Simulation summary

Gd₂Si₂O₇ in C2/m, No. 12 (under biaxial strain of +1.5% in the (100) plane, other dimensions fixed) was studied in r²SCAN+SOC, where its largest spin moment on one atom equals 6.733 μB and its largest orbital moment on one atom, in size equals 0.004 μB.
Lu₂ZnIn in P4/mmm, No. 123 was studied in LDA (VWN), where its density of states within about 0.4 eV of the Fermi level equals 0.635 states/eV per atom.
Within r2SCAN meta-GGA, Pt₄GeSi in P4/mmm, No. 123 is found to have an elastic constant C33 of 244.8 GPa, an elastic constant C44 of 53.93 GPa, a Poisson's ratio (Hill average) of 0.358, a longitudinal speed of sound in a polycrystal of 4.412 km/s, a transverse speed of sound in a polycrystal of 2.074 km/s and an elastic Debye temperature of 275.4 K.
Zr2Ir in I4/mmm was studied in AM05, where its density of states within about 0.2 eV of the Fermi level equals 0.696 states/eV per atom and its mean Fermi velocity equals 4.066 10⁵ m/s.
Within r2SCAN meta-GGA, In₂Ga₃As₄P in I4̄m2, No. 119 is found to have a lowest optical phonon at the zone centre (negative if imaginary) of 52.39 cm⁻¹, a mean lattice thermal conductivity at 300 K of 21.65 W/(m K), a lattice thermal conductivity across the c axis at 300 K of 24.82 W/(m K) and a mean lattice thermal conductivity at 300 K with a single isotope of each element of 21.87 W/(m K).
Within PET-OMAD-S+D3(BJ) (machine-learned potential), Mg₃STe₂ in P3̄m1, No. 164 is found to have a volume of 21.8 Å³ per atom.
ZrGeO4 in Cmmm (+0.75% biaxial strain in the (001) plane) was studied in DFT (PBEsol), where its lowest optical phonon at the zone centre (negative if imaginary) equals 131.9 cm⁻¹.
Within DFT-LDA, V₅WN₆ in P6̄2m, No. 189 is found to have a density of states within about 0.4 eV of the Fermi level of 0.235 states/eV per atom.
Within r²SCANh, β-cristobalite SiO₂ in I4̄2d, No. 122 ((001) in-plane biaxial strain of +1.6%) is found to have a volume of 15.4 Å³ per atom. When unstrained SiO2 (P3221) is measured, the volume is 12.56 Å³/atom (298 K, diffraction).
Within HSE06 hybrid DFT, BaCo₂Cu in Cm, No. 8 is found to have a density of states within about 0.4 eV of the Fermi level of 0.467 states/eV per atom, a spin polarisation near the Fermi level of -18.03 % and a largest spin moment on one atom of 2.107 μB.
Within DFT (PBEsol), Y₂Sc₂CAs₂ in I4/mmm, No. 139 is found to have an elastic constant C33 of 202.6 GPa, an elastic constant C44 of 37.75 GPa, a Poisson's ratio (Hill average) of 0.249, a longitudinal speed of sound in a polycrystal of 5.818 km/s, a transverse speed of sound in a polycrystal of 3.363 km/s and an elastic Debye temperature of 412.4 K.
Ta2Ti3VC3 in P3m1 was studied in HSE06 hybrid DFT, where its volume equals 12.8 Å³ per atom.
Na₂Li₂PtO₄ in C2/m, No. 12 was studied in r2SCAN meta-GGA, where its volume equals 11.2 Å³ per atom.
W₂Ir₃Zn in P4/mmm, No. 123 was studied in MVS, where its density of states within about 0.2 eV of the Fermi level equals 0.402 states/eV per atom.
Within MACE-MPA-0 (machine-learned potential), Li₂InAlS₂Se₂ in P1, No. 1 is found to have a bulk modulus of 36 GPa.
Ta₂ZnAl in Amm2, No. 38 ((001) in-plane biaxial strain of +3%) was studied in r²SCAN+SOC, where its volume equals 16.8 Å³ per atom.
chalcopyrite MgSiAs₂ ((100) in-plane biaxial strain of +0.8%) was studied in r2SCAN meta-GGA, where its lattice constant c equals 10.79 Å, its density equals 3.563 g/cm³, its mean distance to the nearest neighbour equals 2.429 Å, its shortest distance from As to its first shell of neighbours equals 2.364 Å, its longest distance from As to its first shell of neighbours equals 2.622 Å and its strain normal to the (100) plane equals -0.756 %. In experiments on unstrained MgSiAs2 (I-42d), a = 5.908, c = 10.6 Å.
Lu₄PdPt₃P₄ in Fmm2, No. 42 was studied in SevenNet-0 (machine-learned potential), where its energy of formation equals -1.29 eV per atom.
TaNbAl₆ in P4/mmm, No. 123 (using the TaNbW₆ cell parameters) was studied in r2SCAN meta-GGA, where its mean distance to the nearest neighbour equals 2.764 Å and its mean distance from the Al site to its 8 nearest neighbours equals 2.767 Å.
Be2Cd2ZnTe5 in R3m was studied in PET-OMat-S+D3(BJ) (machine-learned potential), where its lowest optical phonon at the zone centre (negative if imaginary) equals 24.12 cm⁻¹.
Within HSE06 hybrid DFT, CsKRb₂Li₄Te₄ in I4mm, No. 107 is found to have a calculated smallest direct gap of 3.122 eV.
BaAu₃Si in Pm3̄m, No. 221 was studied in PET-MAD-S 1.6 (machine-learned potential), where its shear modulus (Hill average) equals 12.47 GPa, its Young's modulus (Hill average) equals 35.03 GPa, its energy relative to the I4mm structure equals 57.55 meV/atom and its Poisson's ratio (Hill average) equals 0.405.
Within DFT (PBEsol), NaLiAl₂O₄ in R3̄m, No. 166 (SL with (m, n) = (1, 1)) is found to have a mean electron mass of 0.49 electron masses.
Within MVS, PtNi₃O₆ in R3, No. 146 is found to have a mean electron mass of 1.93 electron masses.
Within r²SCAN+D4, BaBiO₂I in I4mm, No. 107 is found to have a static permittivity of 24.8.
Within DFT (PBEsol), NaIrTe₂ in P3̄m1, No. 164 is found to have an elastic Debye temperature of 212.4 K.
Within PET-MAD-S 1.6 (machine-learned potential), CSi2 in Imm2 is found to have a volume of 12.8 Å³ per atom.
RbN₃ in R3̄m, No. 166 was studied in DFT (PBEsol), where its elastic constant C33 equals 39.15 GPa, its elastic constant C44 equals 2.55 GPa, its Poisson's ratio (Hill average) equals 0.385, its longitudinal speed of sound in a polycrystal equals 3.071 km/s and its elastic Debye temperature equals 157.1 K.
Within TPSSh, ScInAl₂N₄ in C2/m, No. 12 ((001) in-plane biaxial strain of +1%) is found to have a calculated band gap of 2.71 eV.
Nb₃Al₂ in P4/mbm, No. 127 was studied in HISS, where its bulk modulus equals 181 GPa.
CaBe₂As₂ in P3̄m1, No. 164 was studied in DFT (PBEsol) (remark: without LO-TO splitting), where its top optical phonon equals 469 cm⁻¹.
Li₂BeZnSb₂ in P4̄m2, No. 115 was studied in DFT-LDA (remark: doubtful: the result may owe much to the strain of another method's geometry), where its calculated band gap equals 0.83 eV.